Simulation summary

crystal	space group	functional	remark	volume [Å³ per atom]	measured
Cu₃TaSe₄	P4̄3m	DFT-PBE	-	24	-
GaScO₃	P3m1	SevenNet-l3i5+D3(BJ) (machine-learned potential)	-	12	-
2H-SiC	P63mc	PET-OMat-S (machine-learned potential)	-	11	volume = 10.34 Å³/atom (diffraction)
BaSeO₃	P2₁/m	MACE-MPA-0+D3(BJ) (machine-learned potential)	-	18	-
ZrTi₃VN₅	I4mm	DFT-PBE	-	10	-
Sr₂Ca₂InBi	Pmm2	DFT (r2SCAN)	-	37	-
PtCoO₂ delafossite	-	DFT-PBEsol	-	10	-
CdMgHg₂STe₃	Pm	MACE-MPA-0 (machine-learned potential)	-	34	-
SrAgCoAs₂	P4/nmm	PET-OMat-S (machine-learned potential)	-	19	-
EuLuHgCd	I4̄m2	DFT-PBE	-	27	-
BiSbTe₃	R3m	SevenNet-0+D3(BJ) (machine-learned potential)	-	32	-
Ga₃PAs₂	Imm2	GFN1-xTB (tight binding)	-	23	-
WPtPd	Imm2	MACE-MPA-0 (machine-learned potential)	-	15	-
Gd₄LuSc₃O₁₂	P1̄	SevenNet-l3i5 (machine-learned potential)	-	13	-
Hf₂TiSnO₈	P2	PBE+U	-	14	-
Ca₄SbAsSe	P3m1	DFT-PBEsol	-	32	-
Cs₂SnI₆	Fm3̄m	DFT-PBEsol	-	43	volume = 43.67 Å³/atom (293 K, diffraction)
SnGeCSi₂	Cm	DFT-PBEsol	-	18	-
Ag₂TaNbO₆	C2	DFT-PBE	-	17	-
Tl₄Ga₄SeSTe₆	Amm2	MACE-MPA-0 (machine-learned potential)	-	32	-
Na₄SiGeS₄O₂	Cm	SevenNet-l3i5 (machine-learned potential)	-	21	-
Cd₄S₂SeTe	Pm	Stillinger-Weber (force field)	-	28	-
SnIn2GeO6	R3	DFT-PBEsol	-	13	-
CaZn₂P₂	P3̄m1	DFT (r2SCAN)	-	19	volume = 19.31 Å³/atom (diffraction)
NaLi₂H₃	P3̄m1	DFT-PBEsol	-	10	-
Ge₂SiC	P3m1	SevenNet-l3i5 (machine-learned potential)	doubtful: it relaxed to a cell whose proportions differ from the given one's by over 8%	16	-
In₂GaAlP₄	Cm	GFN1-xTB (tight binding)	-	24	-
BaSrTi₂O₆	Fm3̄m	rigid-ion Morse (force field)	-	12	-
CoNiAs₂	Pmma	PET-OMat-S (machine-learned potential)	-	14	-
Ga₄AlP₂N₃	Cm	SevenNet-0 (machine-learned potential)	-	15	-
SnGeSi₂O₈	P1̄	MACE-MPA-0 (machine-learned potential)	-	9	-
In₂AlGaO₆	R3	MACE-MPA-0+D3(BJ) (machine-learned potential)	-	11	-